Calculated properties

Compound & Symmetry & Case & Theory & Remark & Result & lab value \\
\hline
cubic GaAs & - & - & PET-OMAD-S (machine-learned potential) & - & isotropic shear modulus μ (Hill approximation) 37.52 GPa; VRH-averaged elastic modulus E 94.08 GPa; c$_{11}$ 97.14 GPa; c$_{12}$ 46.93 GPa; c$_{44}$ 49.12 GPa; Poisson's ratio (Voigt–Reuss–Hill average) 0.254 & shear modulus 46.6 GPa, Young's modulus 117 GPa, C11 119 GPa (300 K), C12 53.72 GPa (zincblende, single crystal, 298 K, adiabatic), C44 59.4 GPa (zincblende, single crystal, pure), Poisson's ratio 0.29 (sphalerite) \\
zinc-blende BeS & F$\bar{4}$3m & +1% uniaxial strain along [110], other dimensions held & HSE06@PBE & - & computed band-gap energy 4.01 eV & unstrained BeS (F-43m): band gap 5.5 eV \\
In$_2$AlSb$_3$ & Imm2 & - & revTPSS & - & electron effective mass m* 0.03 m_e & - \\
2H-LiNbS$_2$ & P6$_3$/mmc & at 6 GPa & PBE0@PBE & - & computed band-gap energy 1.71 eV & - \\
AlBNP & P3m1 & at 8 GPa & GW (G0W0@PBE) & - & computed E$_g$^dir 2.508 eV & - \\
W$_2$Mo & P$\bar{3}$m1 & - & r2SCAN & - & ρ(300 K) 5.2 μΩ-cm & - \\
PdGa & P2$_1$3 & - & PBEsol & - & DOS near E$_F$ (about ±0.2 eV) 0.269 states/eV per atom; isotropic shear modulus μ (Hill approximation) 57.55 GPa; VRH-averaged elastic modulus E 153.9 GPa; c$_{11}$ 238.3 GPa; c$_{12}$ 116.8 GPa; c$_{44}$ 55.53 GPa & - \\
rutile GeO$_2$ & - & - & r2SCAN & - & cell volume per atom 9.3 A^3/atom & volume 9.23 Å³/atom (diffraction) \\
WMo & P2$_1$/m & on the lattice of TiMo & PBE & - & computed band-gap energy 0.00 eV & - \\
Li$_2$CN$_2$ & I4/mmm & at 3 GPa & PW91 & - & electron effective mass m* 0.73 m_e & - \\
TiTaCN & P4/mmm & on the lattice of TiHfCN & PBE & - & DOS near E$_F$ (about ±0.2 eV) 0.382 states/eV per atom; mean magnitude of the group velocity on the Fermi surface 7.332 10⁵ m/s & - \\
In$_2$AlN$_3$ & Imm2 & - & r2SCAN+D4 & doubtful & reciprocal of the direction-averaged inverse hole effective mass 0.306 m_e & - \\
TiVC$_2$ & P4/mmm & - & MACE-MPA-0 (machine-learned potential) & - & ΔE$_f$ -0.71 eV atom⁻¹ & - \\
CsAu & Pm-3m & -3.6% uniaxial strain along [001] & PBEsol+D3 & - & reciprocal of the direction-averaged inverse hole effective mass 0.108 m_e & - \\
TiSiC2 & P-4m2 & +2% biaxial strain in the (110) plane & PBEsol & - & isotropic shear modulus μ (Hill approximation) 51.97 GPa; VRH-averaged elastic modulus E 142.2 GPa; strain energy 4.497 meV/atom; mean biaxial stress (tension positive) 3.029 GPa; Poisson's ratio (Voigt–Reuss–Hill average) 0.368 & - \\
Zr$_2$TiN & P6$_3$/mmc & on the lattice of Zr2InN & r2SCAN & - & nearest-neighbor distance averaged over all atoms 2.496 Å; ⟨d⟩ from the Ti site to its 12 NNs 3.188 Å & - \\